In experiments on Al (Fm-3m), the volume is 16.41 Å³/atom (diffraction). Within CHGNet 0.3.0 (machine-learned potential), dhcp Al is found to have a volume of 17 Å³/atom. WSSe (space group P3̄m1, trigonal) was studied in PBE+D3(BJ), where its volume equals 19 Å³/atom. Within GGA-PBEsol, In6SbAs4P (space group Cm) is found to have a volume of 29 Å³/atom. When SnBaO3 (Pm-3m) is measured, the volume is 13.87 Å³/atom (diffraction). cubic SnBaO₃ (space group Pm3̄m, cubic) was studied in GGA-PBEsol, where its volume equals 14 Å³/atom. Within rev-vdW-DF2, PtPdSTe (space group R3m, rhombohedral) is found to have a volume of 20 Å³/atom. Within MACE-MPA-0 (machine-learned potential), Al₃InB₂As₆ (space group P1, triclinic) is found to have a volume of 21 Å³/atom. Al₂Ga₂Sb₃Bi (space group Pmm2, orthorhombic) was studied in GGA-PBEsol, where its volume equals 30 Å³/atom. WHfN₂ (space group P6̄, hexagonal) was studied in MS2, where its volume equals 11 Å³/atom. SnGeSi₆O₁₆ (space group C2, monoclinic) was studied in rigid-ion Morse (force field), where its volume equals 15 Å³/atom. Within GGA-PBE, NbHfO₄ (space group I4₁/amd, tetragonal) is found to have a volume of 11 Å³/atom. Within GGA-PBE, Zn2Ge2As3P (space group C2) is found to have a volume of 23 Å³/atom. SnPtS2SeTe (space group Pm) was studied in PBE+D3(BJ), where its volume equals 22 Å³/atom. TiSnSe4 (space group Imma) was studied in GGA-PBEsol, where its volume equals 24 Å³/atom. SnTiS₄ (space group Imma, orthorhombic) was studied in GGA-PBEsol, where its volume equals 21 Å³/atom. Within EAM (force field), Cu₃Ni (space group C2/m, monoclinic) is found to have a volume of 12 Å³/atom. In2Ga4P3As3 (space group P1) was studied in r²SCAN, where its volume equals 23 Å³/atom. Sr₄Te₃S (space group Pm3̄m, cubic) was studied in MACE-MPA-0 (machine-learned potential), where its volume equals 36 Å³/atom. In₂AlSc₉N₁₂ (space group C2/m, monoclinic) was studied in PET-OMat-S+D3(BJ) (machine-learned potential), where its volume equals 11 Å³/atom. Ga₃AlSb₄ (space group P4̄3m, cubic) was studied in GGA-PBE, where its volume equals 30 Å³/atom. Within GGA-PBE, C2Si3 (space group Cm) is found to have a volume of 12 Å³/atom. As measured, MgGeO3 (C2/c) has a volume of 10.88 Å³/atom (293 K, diffraction). MgGeO₃ (space group Cm, monoclinic) was studied in GGA-PBEsol, where its volume equals 11 Å³/atom. Within GGA-PBE, CuAu-I-type Ga₂SbAs is found to have a volume of 27 Å³/atom. Experiment gives BeLiP (P4/nmm) a volume of 13.15 Å³/atom (diffraction). BeLiP (space group P4/nmm, tetragonal) was studied in GGA-PBE, where its volume equals 13 Å³/atom. Within PET-OMat-S (machine-learned potential), Y₃Au₃Se₅S (space group R3, rhombohedral) is found to have a volume of 27 Å³/atom. TiSnSr₂O₆ (space group Fm3̄m, cubic) was studied in GGA-PBE, where its volume equals 13 Å³/atom. InGa₂AsSb₂ (space group P3m1, trigonal) was studied in GGA-PBEsol, where its volume equals 29 Å³/atom. Within optB88-vdW, 2H-SnS₂ is found to have a volume of 23 Å³/atom. Within GGA-PBEsol, NbTaTe₈ (space group P422, tetragonal) is found to have a volume of 28 Å³/atom. In experiments on SrRuO3 (Pnma), the volume is 12.08 Å³/atom (diffraction). SrRuO3 (space group Pnma) was studied in GGA-PBEsol, where its volume equals 12 Å³/atom. ZrS2 (space group P21/c) was studied in PET-MAD-S 1.6 (machine-learned potential), where its volume equals 21 Å³/atom. In experiments on As (Cmce), the volume is 22.13 Å³/atom (diffraction). orthorhombic As was studied in PBE+D3(BJ), where its volume equals 22 Å³/atom. Within PET-MAD-S 1.6+D3(BJ) (machine-learned potential), Ga4P3N (space group P-43m) is found to have a volume of 17 Å³/atom.